Computed values

Formula & Symmetry & System & Method & Remark & Result & experiment \\
\hline
wolframite-type NiMoO4 & P2/c & -2% biaxial strain in the (010) plane & DFT-HSE06 & not the ground state & largest local magnetic moment (spin contribution) 1.734 μB; E_strained − E_unstrained 7.714 meV per atom; ⟨σ∥⟩ (tension positive) -5.964 GPa & unstrained NiMoO4 (C2/m): ordered moment 1.62 μB (for Ni, 1.5 K, neutron powder diffraction) \\
AgFeI4 & I-4 & - & DFT-PBEsol & not the ground state & largest local magnetic moment (spin contribution) 3.529 μB & - \\
MnO & Cmc21 & -3% biaxial strain in the (001) plane & r2SCAN+rVV10 & - & largest local magnetic moment (spin contribution) 4.005 μB; E_strained − E_unstrained 8.821 meV per atom; ⟨σ∥⟩ (tension positive) -3.667 GPa & MnO (Fm-3m): ordered moment 4.61 μB (for Mn, at 2 K, by neutron diffraction, on a powder) \\
PbMn2I6 & C2/m & - & r2SCAN+rVV10 & - & largest local magnetic moment (spin contribution) 4.646 μB & - \\
NiWO4 & P2/c & -1.5% biaxial strain in the (100) plane & DFT-PBEsol & not the ground state & largest local magnetic moment (spin contribution) 1.522 μB; E_strained − E_unstrained 4.202 meV per atom; ⟨σ∥⟩ (tension positive) -4.330 GPa & unstrained NiWO4 (P2/c): ordered moment 2.25 μB (single crystal, for Ni, single-crystal neutron diffraction) \\
Bi2CrInO6 & R3 & - & DFT-r2SCAN & - & largest local magnetic moment (spin contribution) 2.570 μB & - \\
ZnCrF6 & R-3 & - & r2SCAN+rVV10 & - & largest local magnetic moment (spin contribution) 1.730 μB & - \\
BaCuF4 & P4/mbm & - & DFT-HSE06 & - & largest local magnetic moment (spin contribution) 0.820 μB & - \\
Mn4HgSeTe4 & I-4 & lattice parameters set to Cd4HgSeTe4 values & WC & - & largest local magnetic moment (spin contribution) 4.790 μB & - \\
Mg2Mn2SeTe3 & P-4m2 & lattice parameters set to Mg2Zn2SeTe3 values & AM05 & - & largest local magnetic moment (spin contribution) 4.232 μB & - \\
Cu2MnI4 & I-42m & lattice parameters set to Cu2CoI4 values & DFT (LDA) & - & largest local magnetic moment (spin contribution) 4.576 μB & - \\
BaSrCo3O5 & Amm2 & - & DFT-PBEsol & doubtful & largest local magnetic moment (spin contribution) 1.343 μB & - \\
La2CrMoO8 & C2 & - & DFT-HSE06 & doubtful & largest local magnetic moment (spin contribution) 1.666 μB & - \\
MoN2F4 & P-1 & uniaxial strain ∥ [100]: +1.6%, transverse dimensions constant & DFT (LDA) & - & largest local magnetic moment (spin contribution) 0.966 μB & - \\
AgMnO2 & C2/m & -1% biaxial strain in the (100) plane & DFT-HSE06 & not the ground state & largest local magnetic moment (spin contribution) 3.506 μB; E_strained − E_unstrained 1.774 meV per atom; ⟨σ∥⟩ (tension positive) -2.201 GPa & - \\
Mg2VO4 & C2/m & - & optB86b-vdW+U & - & largest local magnetic moment (spin contribution) 1.021 μB & - \\
Ba2LaRuO6 & R-3 & - & DFT-HSE06 & not the ground state; doubtful: differences from other cells or methods may come from unequal k-meshes, smearings or other settings & largest local magnetic moment (spin contribution) 1.689 μB & Ba2LaRuO6 (P-1): ordered moment 1.96 μB (powder, for Ru, neutron diffraction) \\
NaRhF6 & R-3 & -2.4% biaxial strain in the (0001) plane & DFT-HSE06 & - & largest local magnetic moment (spin contribution) 1.363 μB & - \\
stannite Ag2CoSnS4 & - & +1.6% biaxial strain parallel to (100), zero out-of-plane strain & r2SCAN+rVV10 & - & largest local magnetic moment (spin contribution) 2.462 μB & - \\
RbCrSe2 & R3m & - & DFT-HSE06 & - & largest local magnetic moment (spin contribution) 3.224 μB & - \\
Sr2MnSnO6 & I4/m & +1.2% biaxial strain in the (001) plane & r2SCAN+rVV10 & - & largest local magnetic moment (spin contribution) 2.615 μB; E_strained − E_unstrained 3.473 meV per atom; ⟨σ∥⟩ (tension positive) 3.812 GPa & - \\
manganese thiochromite (MnCr2S4) & P-1 & lattice parameters set to MnCr2Se4 values & vdW-DF2 & - & largest local magnetic moment (spin contribution) 4.077 μB & unstrained MnCr2S4 (Fd-3m): ordered moment 4.7 μB (for Mn, at 4.2 K, by neutron diffraction) \\
Rb2NaCe3S6 & C2/m & - & DFT-r2SCAN & - & largest local magnetic moment (spin contribution) 0.996 μB; energy relative to the composition-weighted average of RbCeS2 and NaCeS2 in their R-3m forms 27.17 meV per atom & - \\
NiC2N2S2 & P-1 & - & DFT-HSE06 & - & largest local magnetic moment (spin contribution) 1.590 μB & NiC2N2S2 (C2/m): ordered moment 1.75 μB (for Ni, 1.5 K, neutron powder diffraction) \\